First-principles data

r2SCAN run on CsRb2I3Br6 (C2/m) finished: enthalpy of mixing ΔH_mix from the R3̄m end members CsIBr₂ and RbIBr₂ = 0.392 meV atom⁻¹
HISS run on In3 La3 Zn8 (C2/m), Cd replacing In (8-fold site), 1 in 6 finished: electronic DOS in a window of about ±0.4 eV centered on the Fermi energy = 0.392 states/eV per atom
WC run on Pt1 Rh1 Si2 Y1 (P4/nmm), neutral Pt-on-Y antisite defect, 40-atom cell finished: electronic DOS in a window of about ±0.4 eV centered on the Fermi energy = 0.366 states/eV per atom
SevenNet-l3i5 (machine-learned potential) run on Au4 Co1 Mg6 Ni1 (I4/mmm) (remark: doubtful: the cell and its end members may not have kept one structure) finished: enthalpy of mixing ΔH_mix from the P4/mmm end members Mg₃NiAu₂ and Mg₃CoAu₂ = 0.067 meV atom⁻¹
PET-OMat-S (machine-learned potential) run on Bi3 Pd2 Sb3 Zr4 (Fmm2) finished: mean atomic volume = 24 Å^3/atom
PBEsol run on Cu2SiSe4 (I-42m), (101) surface, 9.5 Å film finished: γ_surf = 0.3 J/m^2
HSE06 run on Ag3 Au2, film, in (100) orientation,, about 10 Å thick, with Cd for the outermost Ag (remark: doubtful) finished: electronic DOS in a window of about ±0.2 eV centered on the Fermi energy = 0.276 states/eV per atom
LDA run on Ni3 Sn4 (R3̄m), (101̄1)-oriented surface, 10.5 Å film (remark: doubtful: it includes the strain energy of another functional's geometry) finished: γ_surf = 1.2 J/m^2
OFR2 run on magnesium cyanamide (R3̄m), Mo replacing Mg, 1 in 13 finished: total spin magnetic moment of the cell = 2.001 Bohr magnetons, maximum atom-resolved spin moment = 1.701 Bohr magnetons
r2SCAN run on Co7 P4 (P6̄m2), neutral vacancy on the P sublattice (8-fold site), 33-atom cell finished: electronic DOS in a window of about ±0.4 eV centered on the Fermi energy = 0.572 states/eV per atom, spin polarization near E_F = -41.59 %, total spin magnetic moment of the cell = 12.52 Bohr magnetons, maximum atom-resolved spin moment = 1.912 Bohr magnetons
r2SCAN run on Al4 As3 In1 P2 (I4̄m2), Cd replacing In, 1 in 5 finished: substitutional energy = 1.1 eV
LDA run on ScMn6GaGe5 (P-6m2), neutral Ge vacancy (site 1 of 4), 39-atom cell finished: electronic DOS in a window of about ±0.4 eV centered on the Fermi energy = 0.861 states/eV per atom, spin polarization near E_F = 21.94 %, maximum atom-resolved spin moment = 1.979 Bohr magnetons
r2SCAN run on SrPtZn (P-6m2), (11-20) surface, 10.8 Å film finished: γ_surf = 0.9 J/m^2
r2SCAN run on ordered Hf₀.₅Zr₀.₅S₂, 2D form finished: electron affinity (EA) = 5.2 eV
PBEsol run on calcium orthogermanate (Fddd) finished: total (electronic + ionic) dielectric constant = 9
r²SCAN+rVV10 run on Cr4GeSe8 (F-43m), neutral Se interstitial, 26-atom cell finished: electronic DOS in a window of about ±0.4 eV centered on the Fermi energy = 0.179 states/eV per atom, spin polarization near E_F = 39.34 %, total spin magnetic moment of the cell = 22.16 Bohr magnetons, maximum atom-resolved spin moment = 3.000 Bohr magnetons
r2SCAN run on Co (R-3m), (0001) surface, 14.7 Å film finished: net spin moment = 1.9 μ_B/atom
r2SCAN run on Al5 Nb1 Ti4 (Cm), neutral Nb self-interstitial, 30-atom cell finished: maximum atomic displacement in the host lattice = 2.522 Å
r2SCAN run on Ta3 Ti1 V8 (P3m1) finished: a-axis lattice constant = 5.055 Å, cell length c = 8.044 Å
PBEsol run on InGaAl8As4Sb6 (Pm) finished: mean atomic volume = 27 Å^3/atom
PBEsol run on HgSn3SbP (P21/m), (010) surface, 4.0 Å film (remark: doubtful: the gap is so narrow that the bands may be crossed or inverted) finished: calculated lowest direct bandgap = 0.267 eV
MS0 run on TiN (P-62m) finished: mean atomic volume = 11 Å^3/atom; vs measured: TiN (Fm-3m): volume 9.49 Å³/atom (diffraction)
OFR2 run on Pd4 Sc5 Si6 (C2/m), neutral vacancy on the Si sublattice (next to 2 Pd, 6 Sc and 1 Si), 30-atom cell, from the pure elements (remark: doubtful: it includes the strain energy of another functional's geometry) finished: defect formation energy = 3.1 eV
PET-OMat-S (machine-learned potential) run on tribarium tungstate (P2₁/c) finished: arithmetic mean of the Voigt and Reuss shear moduli = 32.13 GPa, Hill Young's modulus E_H = 86.47 GPa, Poisson's ratio from the Hill-averaged bulk and shear moduli = 0.346
BEEF-vdW run on uranium borocarbide (Cmcm) finished: electronic DOS in a window of about ±0.4 eV centered on the Fermi energy = 1.283 states/eV per atom
HISS run on H4 I2 O2 Sr1 (C2/m), Te replacing I, 1 in 6 finished: calculated largest energy gap near the Fermi level = 2.708 eV, calculated electronic gap between occupied and empty levels = 1.966 eV, total spin magnetic moment of the cell = 1 Bohr magnetons, maximum atom-resolved spin moment = 0.522 Bohr magnetons
r²SCAN+D3(BJ) run on hcp Ag (P63/mmc) finished: electronic DOS in a window of about ±0.2 eV centered on the Fermi energy = 0.271 states/eV per atom, average Fermi velocity = 13.94 10⁵ m/s
LDA run on MgAgCu2 (I-4m2), (100) surface, 3.8 Å film finished: vacuum work function = 4.0 eV
r2SCAN run on Co1 Ru2 Sc3 (C2/m), Fe replacing Ru, 1 in 8 (remark: doubtful: the cells may be in different spin or electronic states, so their differences needn't come from the stated change) finished: a-axis lattice constant = 4.507 Å, b-axis length = 13.49 Å, cell length c = 3.192 Å, average of the 8 shortest interatomic distances from the doping site = 2.839 Å, volume change per atom = 1.979 %
r²SCAN+D3(BJ) run on Li1 O2 Rb1 Zn1 (I4̄m2), (100)-oriented surface, 5.2 Å film finished: electron affinity (EA) = 2.2 eV
r2SCAN run on Fe1 Ga1 Hf1 Ru1 (F4̄3m), (110)-oriented surface, 8.6 Å film finished: γ_surf = 1.8 J/m^2
PBEsol run on K2CdSiTe4, (100) film, about 13 Å thick (on the ordered crystal's own axes), with Se for the outermost Te finished: valence band maximum below the vacuum level = 5.2 eV